How well do first-principles methods describe Na2Cu7O2(SeO3)4Cl4 (P-1)?

### Volume
| source | value | notes |
|---|---|---|
| DFT-r2SCAN | 15.26 Å³/atom | calculated |
| r²SCAN+U | 15.28 Å³/atom | calculated |
| lab | 15.14 Å³/atom | 293 K, diffraction |